Compound & Symmetry & Case & Method & Remark & Result & observed \\
\hline
CsNa2P & Pmmn & - & HSE06 hybrid DFT & - & effective mass of electrons 0.17 mₑ & - \\
orthorhombic SnHgSe & #67 & biaxially strained by +2% in the (001) plane & SCAN+rVV10 & doubtful & E(ε) − E(0) 6.376 meV/atom & - \\
stannite-type SnCdCu₂Se₄ & - & - & PET-OMat-S+D3(BJ) (machine-learned potential) & - & average volume per atom 24.3 Å³ per atom & volume = 24.26 Å³/atom (diffraction) \\
orthorhombic Li₂SiSSe₂ & #44 & same cell size and shape as Li₂GeSSe₂ & r2SCAN meta-GGA & - & lowest ω_opt(Γ) (< 0 if imaginary) 59.20 cm⁻¹ & - \\